AgCO2 (P21/c): calculated and measured properties

Formation energy
- measured: -669 kJ/mol for Ag2C2O4, or -0.867 eV/atom (formation enthalpy)
- measured: -337 kJ/mol, or -0.872 eV per atom (formation enthalpy)
- calculated, r2SCAN+rVV10: -0.861 eV/atom
- calculated, r2SCAN meta-GGA: -0.836 eV/atom
- calculated, r2SCAN+D4: -0.855 eV/atom

Volume
- measured: 12.44 Å³/atom (300 K, diffraction)
- calculated, r2SCAN+D4: 11.8 Å³/atom
- calculated, r2SCAN meta-GGA: 12.16 Å³/atom
- calculated, r2SCAN+rVV10: 11.63 Å³/atom